Computed values

compound & symmetry & system & theory & remark & result & observed \\
\hline
rhombohedral F6 Hg1 Mg1 Na2 & R3, no. 146 & ε_[1$\bar{1}$00] = +1%, uniaxial & PET-MAD-S 1.6 (machine-learned potential) & - & cell volume per atom 13.3 Å³/atom & - \\
hexagonal Al2 Pd1 Pt1 Zr2 & P$\bar{6}$m2, no. 187 & using the Zr$_2$PtPdGa$_2$ cell parameters & r2SCAN & - & ρ × λ parallel to the c axis 4.819 10⁻¹⁶ Ω m² & - \\
orthorhombic Ni1 Ru1 W2 & Pmm2, no. 25 & +2% strain along the [001] axis, no transverse cell relaxation & HSE06 & - & min. optical phonon freq. at Γ (imag. as negative) 42.47 1/cm & - \\
orthorhombic Br1 O1 V1 & Pmmn, no. 59 & - & rVV10 & - & cell volume per atom 18.1 Å³/atom & volume 17.92 Å³/atom (diffraction) \\
tetragonal Fe1 Mn2 Sn1 & P4/mmm, no. 123 & - & PBEsol & - & min. optical phonon freq. at Γ (imag. as negative) 156.3 1/cm & - \\
α-B & - & ε_[11$\bar{2}$0] = -0.75%, uniaxial & rMS-RPBEl & - & cell volume per atom 7.3 Å³/atom & unstrained B (R-3m): volume 7.32 Å³/atom (diffraction) \\
orthorhombic Ba1 I1 Se1 & Immm, no. 71 & - & PBEsol+D3(BJ) & without LO-TO splitting & maximum zone-center phonon frequency (no LO-TO splitting) 278 1/cm & - \\
monoclinic Ba3 Ga1 Pd3 Si2 Zn3 & Cm, no. 8 & - & PBEsol & - & length of lattice vector a 7.513 Å; lattice parameter b 13.01 Å; unit cell dimension c 6.206 Å; mass per unit volume 6.304 g/cc; mean nearest-neighbor separation 2.683 Å; β (conventional cell) 113.8 deg & - \\
MgFeNi2C & P4/mmm & -1% uniaxial strain along [100] & PBEsol & - & min. optical phonon freq. at Γ (imag. as negative) 108.6 1/cm & - \\
tetragonal Hg1 Na2 Te2 & I4/mmm, no. 139 & - & PBEsol & - & static ε$_r$ 8.7 & - \\
tetragonal Ga3 P1 Sb2 & I$\bar{4}$m2, no. 119 & under 0.5 GPa & PBEsol & without LO-TO splitting & maximum zone-center phonon frequency (no LO-TO splitting) 319 1/cm & - \\
orthorhombic Al1 Nb1 W1 & Imma, no. 74 & - & N12 & - & cell volume per atom 16.4 Å³/atom & - \\
monoclinic Al1 Te3 Y1 & P2$_1$/m, no. 11 & - & r2SCAN & without LO-TO splitting & maximum zone-center phonon frequency (no LO-TO splitting) 385 1/cm & - \\
monoclinic Ca2 F8 Sn1 & C2/m, no. 12 & - & HSE06 & - & calculated smallest direct gap 7.168 eV & - \\
trigonal Al2 Co2 Ge1 & P$\bar{3}$m1, no. 164 & - & BEEF-vdW & - & calculated electronic band gap 0.00 eV & - \\
Ti5HfN6 & P-3m1 & - & r2SCAN & - & D(E) averaged from about 0.4 eV below to about 0.4 eV above E$_F$ 0.388 states/eV per atom & - \\
tetragonal Mg5 O6 Zn1 & P4/mmm, no. 123 & +2% (001) biaxial strain & r2SCAN & - & isotropic average of the lattice thermal conductivity tensor at room temperature 17.80 W/mK; κ$_{lat}$ ⊥ c at room temperature 20.37 W/mK; lattice thermal conductivity κ$_L$ along c at room temperature 12.65 W/mK; κ$_l$,avg (300 K, no isotope scattering) 18.39 W/mK & - \\
Al5As2Sb3 & R-3m & - & LAK & - & D(E) averaged from about 0.2 eV below to about 0.2 eV above E$_F$ 0.396 states/eV per atom & - \\
tetragonal C3 Hf2 Mo2 & I4/mmm, no. 139 & - & AM05 & doubtful: it includes the strain energy of another functional's geometry & formation energy from the elements -0.50 eV/atom & - \\
tetragonal Au2 In1 Sb2 Sn1 & P$\bar{4}$m2, no. 115 & - & TPSS & doubtful: it includes the strain energy of another functional's geometry & formation energy from the elements -0.03 eV/atom & - \\
TiAl3-type TaPd$_3$ & - & - & PET-MAD-S 1.6 (machine-learned potential) & without LO-TO splitting & maximum zone-center phonon frequency (no LO-TO splitting) 212 1/cm & - \\
Al2AsSb & C222 & - & r2SCAN & - & length of lattice vector a 5.933 Å; lattice parameter b 17.73 Å; unit cell dimension c 5.927 Å; mass per unit volume 4.005 g/cc; mean nearest-neighbor separation 2.522 Å & - \\
rhombohedral Ge1 O6 Y2 Zn1 & R3, no. 146 & - & SevenNet-0 (machine-learned potential) & - & elastic modulus C$_{44}$ 48.32 GPa; VRH Poisson's ratio 0.303; speed of sound (longitudinal, polycrystalline) 5.668 km s⁻¹; transverse sound velocity v$_t$ of the polycrystalline aggregate 3.014 km s⁻¹; Debye temperature from elastic constants 438.7 K & - \\
cubic As1 Li3 & Fm$\bar{3}$m, no. 225 & - & PBEsol & - & min. optical phonon freq. at Γ (imag. as negative) 192.6 1/cm & - \\
tetragonal Ag1 Al1 Cu1 Zn1 & P4mm, no. 99 & - & PET-OMat-S (machine-learned potential) & doubtful: it relaxed to a cell whose proportions differ from the given one's by over 8% & bulk modulus K 97 GPa & - \\
trigonal Ru1 V2 & P$\bar{3}$m1, no. 164 & - & r2SCAN & without LO-TO splitting & maximum zone-center phonon frequency (no LO-TO splitting) 291 1/cm & - \\
3R-MoTe2 & R3m & - & r²SCAN+rVV10 & - & mass per unit volume 7.527 g/cc; mean nearest-neighbor separation 2.721 Å; length of lattice vector a 3.546 Å; unit cell dimension c 21.34 Å; mean distance between the tellurium site and the 3 closest atoms 2.721 Å & MoTe2 (hexagonal, P63/mmc): density 7.7 g/cm³ (298 K) \\
trigonal Rh2 Ru1 & P$\bar{3}$m1, no. 164 & - & HSE06 & - & D(E) averaged from about 0.2 eV below to about 0.2 eV above E$_F$ 0.826 states/eV per atom; average electron speed at the Fermi level 6.935 10⁵ m/s & - \\
hexagonal Cu3 Ir3 V2 & P$\bar{6}$m2, no. 187 & - & LDA & doubtful: it includes the strain energy of another functional's geometry & formation energy from the elements -0.20 eV/atom & - \\
ScZrRuPt & F-43m & -1% biaxial strain in the (001) plane & HSE06 & - & calculated electronic band gap 0.00 eV & - \\
trigonal Pb2 S1 Sn1 Te2 & P3m1, no. 156 & +1.6% (0001) biaxial strain & HSE06 & - & calculated electronic band gap 0.74 eV & - \\
CaScGe2 & Amm2 & on the lattice of YScGe2 & PBEsol & - & room-temperature resistivity 35.4 μΩ cm & - \\